With PBEsol, we obtain for Sc4InGaN6 (C2/m) a theoretical density of 5.555 g/cm3, a mean nearest-neighbour (NN) spacing of 2.187 Å, an a of 5.491 Å, a length of lattice vector b of 9.427 Å, a cell length c of 5.487 Å and a β angle of the conventional unit cell of 109.3 degrees.
Calculations on LaBiTi2O6 (P4/mmm) with PET-OMat-S (machine-learned potential) (remark: without LO-TO splitting) yield a highest phonon wavenumber at q = 0 (without LO–TO splitting) of 599 cm^-1.
With r2SCAN, we obtain for NbTaO$_{5}$ (Cm) a theoretical density of 4.850 g/cm3 and a mean nearest-neighbour (NN) spacing of 1.861 Å.
Calculations on CrVO4-type titanium orthosilicate with r2SCANh yield a calculated direct band gap of 3.041 eV.
Calculations on TiHf$_{2}$C$_{2}$N (P3m1) with PET-MAD-S 1.6 (machine-learned potential) yield a lowest q = 0 optical phonon frequency ν$_{opt}$ (minus sign if imaginary) of 108.7 cm^-1.
With GLLB-SC, we obtain for a sheet of SnSb$_{2}$Te$_{4}$ (in-plane strain: +1.5%, biaxial) a hole effective mass m$_{h}$* harmonically averaged over directions of 0.495 mₑ.
With LDA, we obtain for HfN (hafnium nitride) (P6$_{3}$mc) a volume of 14 Å^3/atom. In experiments on HfN (Fm-3m), the volume is 11.53 Å³/atom (diffraction).
With PBE, we obtain for half-Heusler MnNiSb (F-43m) an a of 5.909 Å, a theoretical density of 7.578 g/cm3 and a mean nearest-neighbour (NN) spacing of 2.559 Å. In experiments on it, a = 5.92 Å (C1_b half-Heusler) and the density is 7530 kg/m³ (C1_b half-Heusler).
Calculations on GeZrO$_{3}$ (Pm-3m) with LDA yield a volume of 13 Å^3/atom.
Calculations on a sheet of In$_{2}$BiSbTe$_{6}$ (-1% uniaxial strain along the shortest lattice vector) with HSEsol (remark: doubtful: the step to a band edge, which was taken from another method's bands, may not hold here) yield an ionization potential (IP) of 5.5 eV.
With PET-OMAD-S (machine-learned potential), we obtain for WTaAl6 (C2/m) a lowest q = 0 optical phonon frequency ν$_{opt}$ (minus sign if imaginary) of 99.36 cm^-1.
With PBEsol, we obtain for PdAu7 (Cmmm) a formation energy from the elements of 0.0 eV atom⁻¹.
With LDA, we obtain for MoMn (Cmmm) (+1% uniaxial strain along [100]) a calculated band gap of 0.0 eV.
With LDA, we obtain for GeSi$_{2}$O$_{6}$ (C222) (uniaxial strain ∥ [100]: +1.6%, transverse dimensions constant) a calculated direct band gap of 4.234 eV.
Calculations on ordered Hf$_{0.5}$Ti$_{0.5}$N (P-6m2) with PET-OMAD-S (machine-learned potential) yield a bulk modulus B$_{0}$ of 243 GPa.
With PBEsol, we obtain for NiPtCo$_{3}$Fe$_{5}$ (Amm2) a magnetization M of 1.8 μB/atom.
With WC, we obtain for Rb4PtPdC4 (P-3m1) a calculated band gap of 1.4 eV.
Calculations on ordered PbZr$_{0.5}$Ti$_{0.5}$O$_{3}$ (P4mm) (-1% uniaxial strain parallel to [110]) with PBE yield a volume of 14 Å^3/atom.
Calculations on ZnPb$_{3}$S$_{4}$ (R-3m) (under 2 GPa) with PET-OMat-S (machine-learned potential) yield a volume of 23 Å^3/atom.
Calculations on PbSrBr$_{4}$ (P4/nmm) (under 8 GPa) with PET-MAD-S 1.6+D3(BJ) (machine-learned potential) yield a volume of 26 Å^3/atom.
Calculations on In$_{2}$Ag (R3m) with PBE yield a volume of 24 Å^3/atom. In experiments on In2Ag (I4/mcm), the volume is 22.17 Å³/atom (diffraction).
With SevenNet-0 (machine-learned potential), we obtain for ordered Hf$_{0.5}$Zr$_{0.25}$Ti$_{0.25}$O$_{2}$ (R3m) a formation energy from the elements of -3.3 eV atom⁻¹.
With LDA, we obtain for W7Nb (P-4m2) (+1.6% uniaxial strain along [100]) (remark: doubtful) a DOS within ~0.2 eV of E$_{F}$ of 0.457 states/eV per atom.
With HSE06, we obtain for zincblende zinc sulfide (ε$_{biax}$ = -3.6% in the (001) plane, all other strains zero) a calculated direct band gap of 3.776 eV. Experiment gives unstrained ZnS (sphalerite, F-43m) a band gap of 3.6 eV.
Calculations on BaGa$_{2}$O$_{4}$ (barium gallate) (Cc) with PBEsol yield a volume of 16 Å^3/atom.
With PBE, we obtain for SnNbSr$_{2}$O$_{6}$ (P4/mmm) (under 2 GPa) a calculated band gap of 0.0 eV.
With LDA, we obtain for hcp Cd (P63/mmc) (remark: without LO-TO splitting) a highest phonon wavenumber at q = 0 (without LO–TO splitting) of 127 cm^-1.
With PBEsol, we obtain for Al$_{2}$In$_{4}$N$_{3}$As$_{3}$ (Pmm2) (biaxially strained by -3% in the (001) plane) a volume of 19 Å^3/atom.
Calculations on ordered Ba$_{0.25}$Sr$_{0.75}$F$_{2}$ (R-3m) (biaxially strained by +1% in the (0001) plane) with PBEsol yield an a of 4.197 Å, a cell length c of 40.31 Å, a theoretical density of 4.473 g/cm3, a mean nearest-neighbour (NN) spacing of 2.496 Å, a distance from strontium to the closest atom in its first coordination shell of 2.466 Å and a maximum distance from Sr to its first-shell neighbors of 2.546 Å.
Calculations on RhAuBi4 (I422) with MACE-MPA-0 (machine-learned potential) yield a volume of 25 Å^3/atom.
With r2SCAN, we obtain for a sheet of ZnSnS2 a calculated band gap of 2.0 eV.
With PBEsol, we obtain for PtCo$_{2}$Ir (C2/m) (biaxially strained by -1% in the (001) plane) a maximum distance from Pt to its first-shell neighbors of 2.660 Å and a lattice strain Δd/d$_{0}$ of the (001) planes of 0.766 %.